BaNd2CoS5 (I4/mcm): theory against experiment

Volume: calculated: r2SCAN 23.33 Å³/atom | expt.: 22.71 Å³/atom (diffraction); 22.99 Å³/atom (diffraction)